First-principles data

C3N3Cl3 (C2/c); r2SCAN+D4; density 1.99 g/cm³; formation energy ΔEcp relative to the most competing phases 102 meV atom⁻¹
Sr2MnSnO6 (Fm-3m); r2SCANh; calculated lowest direct bandgap 2.17 eV; density 6.17 g/cm³; formation energy ΔEcp relative to the most competing phases 40 meV atom⁻¹
ClF5 (Cmc21); diffusion Monte Carlo on cohesion (with LDA's fixed nodes); atomisation energy per atom calculated with diffusion QMC 1.33 eV atom⁻¹
Gd3FeO6 (Cmc21); HSE06; volume per atom 13.9 Å3/atom
Zn5Te4S (P3m1); r2SCAN+rVV10; E_f -0.57 eV atom⁻¹
TaRu3 (Pm-3m); r²SCAN; bulk modulus B 300 GPa
Ti5Si3 (P63/mcm), (11-22) face; r²SCAN; specific surface energy 2.17 J/m^2
LiMnO4·3H2O (P63mc), (10-10) face, no spin; r2SCAN+rVV10; specific surface energy 0.26 J/m^2
TaCo3 (R-3m); r²SCAN; density 12.54 g/cm³; formation energy ΔEcp relative to the most competing phases 21 meV atom⁻¹; cohesion energy 5.62 eV atom⁻¹; DOS(EF) 0.75 per eV per atom; vs experiment: TaCo3 (α, Cu3Au type, Pm-3m): density = 12.25 g/cm³ (X-ray density, metastable phase, X-ray diffraction)
TiGe (Pnma), (211) surface; r²SCAN; work function Φ 4.11 eV
Li11Mn12(BO3)12 (P1); r2SCAN+U; bulk modulus B 97 GPa
RbPrMn4P4 (P4/mmm); r²SCAN; density 4.65 g/cm³; formation energy ΔEcp relative to the most competing phases 1 meV atom⁻¹; DOS(EF) 0.14 per eV per atom
Li6Ti2O7 (C2/c), (201) face; r²SCAN; VBM depth below vacuum 5.53 eV
tetragonal Mn2RhSn (I-4m2); r²SCAN; shear modulus of elasticity 57 GPa; elastic modulus (E) 148 GPa
ferrous pseudobrookite (FeTi2O5); HSE06 fit to orders, Monte Carlo (remark: classical, and 26 K with the quantum factor); Néel temperature TN from a fit to HSE06 energies of magnetic orderings 17 K; vs experiment: Néel temperature = 41.8 K (with Fe and Ti partly mixed on their sites, by muon-spin rotation, on single crystals)
SrNi4O8 (R-3m); r2SCANh; net magnetization 0.00 μ_B/atom